First-principles data

L12 MnNi₃ (+0.5% biaxial strain in the (111) plane) was studied in DFT-PBEsol, where its lattice constant a equals 3.513 Å, its density equals 8.848 g/cm³, its mean distance to the nearest neighbour equals 2.478 Å, its shortest distance from Ni to its first shell of neighbours equals 2.478 Å, its longest distance from Ni to its first shell of neighbours equals 2.490 Å and its strain normal to the (111) plane equals -0.264 %. In experiments on unstrained MnNi3 (cP4, Pm-3m), a = 3.58 Å. Within DFT-r2SCAN, ZrNBr (Pmmn) (on the lattice of ZrNI) is found to have a mean electron mass of 0.47 electron masses. Within DFT-PBEsol, ordered W₀.₅Mo₀.₅N (Pmma, orthorhombic) (remark: doubtful: the cells may differ in a second way, such as a distortion that only some of them made, so their differences needn't come from the stated change) is found to have a volume of 9.9 Å³ per atom. Ag2CuSn (Pmm2) (-1% uniaxial strain along [010]) was studied in DFT-PBE, where its density of states within about 0.2 eV of the Fermi level equals 0.277 states/eV per atom, its energy relative to the unstrained cell equals 0.164 meV/atom and its uniaxial stress, positive in tension equals -0.568 GPa. Within DFT-r2SCAN, ordered Ge₀.₂₅Si₀.₇₅O₂ (P4̄m2, tetragonal) is found to have an energy of formation of -2.65 eV per atom. Within PBE0@PBE, an isolated sheet of HfSn₃Se₆S₂ (-1.5% biaxial strain in its plane) is found to have a theoretical band gap of 1.56 eV. ordered CaZr₀.₅Ti₀.₅O₃ (Fm3̄m, cubic) was studied in SevenNet-l3i5 (machine-learned potential), where its energy of formation equals -3.07 eV per atom. Within r²SCAN+D3(BJ), Bi₂Se (P3̄m1, trigonal) (+1% biaxial strain in the (0001) plane) is found to have a lattice constant a of 4.242 Å, a lattice constant c of 24.00 Å, a density of 8.826 g/cm³, a mean distance to the nearest neighbour of 3.006 Å, a shortest distance from Bi to its first shell of neighbours of 2.943 Å and a longest distance from Bi to its first shell of neighbours of 3.432 Å. Within PET-MAD-S 1.6 (machine-learned potential), half-Heusler LiInSn (F4̄3m, cubic) (remark: without LO-TO splitting) is found to have a top optical phonon of 224 cm⁻¹. Within DFT (LDA), Hf₂W₂N₅ (C2/m, monoclinic) (+1.5% biaxial strain in the (001) plane) is found to have a lattice constant a of 9.717 Å, a lattice constant b of 4.295 Å, a lattice constant c of 6.768 Å, a density of 13.07 g/cm³, a mean distance to the nearest neighbour of 2.096 Å and a shortest distance from N to its first shell of neighbours of 2.006 Å. Within TPSS, TiV₂ (Fd3̄m, cubic) is found to have an energy of formation of 0.10 eV per atom. Within DFT (LDA), ordered Ta₀.₅Nb₀.₅Al₃ (C2/m, monoclinic) (remark: doubtful: it includes the strain energy of another functional's geometry) is found to have an energy of formation of -0.39 eV per atom. Ni₃Sn₂Bi₂ (Cm, monoclinic) (-1% uniaxial strain along [100]) was studied in SevenNet-0 (machine-learned potential), where its volume equals 19.7 Å³ per atom. RuCuAl₄ (P4/mmm, tetragonal) (+2% biaxial strain in the (001) plane) was studied in rSCAN, where its density of states within about 0.2 eV of the Fermi level equals 0.329 states/eV per atom. Within PET-MAD-S 1.6 (machine-learned potential), Cu2CdSnO4 (C2/m) (+2% biaxial strain in the (001) plane) is found to have a volume of 14.2 Å³ per atom. wurtzite ZnTe was studied in HSEsol, where its theoretical smallest direct gap equals 1.863 eV. Experiment gives ZnTe (P63mc) a band gap of 2.3 eV (nanostructure, micro-photoluminescence of single nanowires at room temperature). Within TPSS, ordered AgTa₀.₅Nb₀.₅O₃ (R3, rhombohedral) (+3.6% biaxial strain in the (0001) plane) is found to have a mean electron mass of 0.82 electron masses. defect stannite ZnIn₂Se₄ (I4̄2m, tetragonal) was studied in HSE06@PBE, where its theoretical smallest direct gap equals 1.583 eV. Measurements on ZnIn2Se4 (I-42m) find a band gap of 2.0 eV (film, 295 K, optical absorption). Within DFT-PBE, B2 NaCl (Pm-3m) is found to have a hole mass (harmonic mean over directions) of 1.305 m_e. AlSb (Cmcm, orthorhombic) was studied in PET-MAD-S 1.6 (machine-learned potential), where its volume equals 24.5 Å³ per atom. Measurements on AlSb (F-43m) find a volume of 28.86 Å³/atom (diffraction). MnFeCo₃Ni₃ (R3̄m, rhombohedral) (+0.75% biaxial strain in the (0001) plane) was studied in DFT-PBEsol, where its net moment equals 1.41 μB per atom. ordered Sn₀.₅Ge₀.₅Se (Pmc2₁, orthorhombic) (+2% uniaxial strain along [100]) was studied in GLLB-SC, where its hole mass (harmonic mean over directions) equals 0.399 m_e. ordered Ge₁.₅Si₁.₅N₄ (C2, monoclinic) (-1.2% biaxial strain in the (010) plane) was studied in DFT-PBE, where its lattice constant a equals 9.322 Å, its lattice constant b equals 6.770 Å, its lattice constant c equals 6.541 Å, its density equals 4.667 g/cm³, its mean distance to the nearest neighbour equals 1.766 Å and its shortest distance from Ge to its first shell of neighbours equals 1.842 Å. Within DFT-PBEsol, Li2SrTaNbO7 (I4mm) (-1% uniaxial strain along [001]) is found to have an energy relative to the unstrained cell of 0.414 meV/atom and a uniaxial stress, positive in tension of -0.783 GPa. ordered Hf₀.₂₅Zr₀.₇₅S₂ (P1, triclinic) was studied in DFT-PBEsol, where its mean electron mass equals 0.58 electron masses. Within DFT-PBEsol, Fe₅Co₂ (Fmmm, orthorhombic) (+2.4% biaxial strain in the (001) plane, other dimensions held) (remark: doubtful) is found to have a density of states within about 0.2 eV of the Fermi level of 0.734 states/eV per atom and an energy relative to the unstrained cell of 15.93 meV/atom. FeNi₂Ge (P4/mmm, tetragonal) was studied in DFT-PBEsol (remark: not the ground state), where its volume equals 11.2 Å³ per atom. Within HSE06@PBE, SiTe₂ (I4̄2d, tetragonal) is found to have a theoretical smallest direct gap of 1.894 eV. Within DFT-PBEsol, L12 Pt₃Mn is found to have a volume of 14.5 Å³ per atom. In the lab, it shows a volume of 14.80 Å³/atom (diffraction). Within PBE+U, Cs₂Cr₄O₇ (Cm, monoclinic) is found to have a largest spin moment on one atom of 3.070 μB. Within MACE-MPA-0 (machine-learned potential), ordered K₃Ta₀.₅Nb₀.₅S₈ (C2, monoclinic) is found to have an energy of formation of -0.81 eV per atom. TiWO₅ (I4mm, tetragonal) (at 20 GPa) was studied in DFT-PBEsol, where its volume equals 14.2 Å³ per atom.